Simulation summary

Crystal; Symmetry; Case; expt.; Method; Result
Mg2NiMn3O8 (magnesium nickel manganese oxide); P-1, No. 2; -; -; r2SCAN; "maximum atomic magnetic moment μ_max 3.23 Bohr magnetons; magnetization 0.08 T; E(lowest non-FM order) − E(FM) -54 meV per magnetic atom"
HgMo6Se2S6; R-3; -; -; derived from a Pourbaix diagram (r²SCAN, with tabulated energies of ions and oxides); maximum Pourbaix decomposition energy per Mo atom at pH 0 from −0.2 to 0.2 V 0.69 eV
Zr2TiFe3Si3 (zirconium titanium iron silicide); Ima2, No. 46; -; -; r2SCAN; "maximum atomic magnetic moment μ_max 2.18 Bohr magnetons; magnetization 0.00 T; absolute DOS spin polarization at EF 0.0 %; E(lowest non-FM order) − E(FM) -106 meV per magnetic atom"
Al2 C1 O1 Ti6; P4/mnc, No. 128; -; -; r2SCAN; theoretical bandgap 0.00 eV
intermetallic Ca5Sn3; I4/mcm, No. 140; -; -; PBE; "ρ 3.59 g/cm³; E_hull (compound itself excluded from the hull) 3 meV per atom; cohesive energy (E_coh) 3.03 eV per atom; DOS at EF 0.49 per eV per atom"
TlAg5Se3; Cmcm; -; -; PBE; volume 23.2 Å³ per atom
selenium dioxide (SeO2); Ama2, No. 40; -; SeO2 (selenolite, P42/mbc): density 4.16 g/cm³ (calculated from X-ray cell); r²SCAN+rVV10; "ρ 4.42 g/cm³; E_hull (compound itself excluded from the hull) 7 meV per atom; cohesive energy (E_coh) 3.55 eV per atom"
monoclinic germanium arsenide; -; -; density 5.37 g/cm³ (SiAs type, directly measured density); rev-vdW-DF2; "ρ 5.17 g/cm³; E_hull (compound itself excluded from the hull) -10 meV per atom"
mercuric sulfate (HgSO4); Pmn2_1, No. 31; -; volume 12.59 Å³/atom (diffraction); HSE06; volume 13.2 Å³ per atom
CsTaS3; P63/mmc; -; -; HSE06; theoretical bandgap 0.00 eV
B2 Ca1 O6 Si1; P1, No. 1; -; -; PBE; net magnetization 0.00 μB/atom
Sr2NiRhO6 (strontium nickel rhodium oxide); P2_1/c, No. 14; -; -; r²SCAN+U; E_f -1.91 eV per atom
LiScZrO4 (lithium scandium zirconium oxide); P2_1, No. 4; -; -; r2SCAN; E_f -3.42 eV per atom
B1 N4 Ni1 Ti4; P4/nmm, No. 129; -; -; r2SCAN; net magnetization 0.00 μB/atom
VPO4·2H2O; P21/c; -; -; r²SCAN+U+rVV10; "ρ 2.71 g/cm³; E_hull (compound itself excluded from the hull) 7 meV per atom"
Zr2Pt3Si; R-3m; -; -; r2SCAN; theoretical bandgap 0.00 eV
Lu3Ta2N6 (lutetium tantalum nitride); I4/mmm, No. 139; -; -; r2SCAN; "ρ 11.06 g/cm³; cohesive energy (E_coh) 6.74 eV per atom; DOS at EF 0.10 per eV per atom"
NiIn3; P4/nmm; no spin; -; r2SCAN; "rigidity modulus 20 GPa; Young's modulus 55 GPa"
Cs2KCuF6 double perovskite; -; -; -; r²SCAN+rVV10; net magnetization 0.00 μB/atom
cesium bismuth bromide (Cs3Bi2Br9); R32, No. 155; -; -; r²SCAN+rVV10; E_f -1.35 eV per atom
Mg2NiMnO4; Cc; -; -; r²SCAN+U; E_f -2.32 eV per atom
As1 Cd2 Cl1; P-4m2, No. 115; -; -; r²SCAN+rVV10; net magnetization 0.00 μB/atom
intermetallic Ni3Zn; I4/mmm, No. 139; -; -; r2SCAN; E_f -0.11 eV per atom
FeHPO4·H2O; P21; -; -; r²SCAN+U; theoretical minimum direct band gap 3.53 eV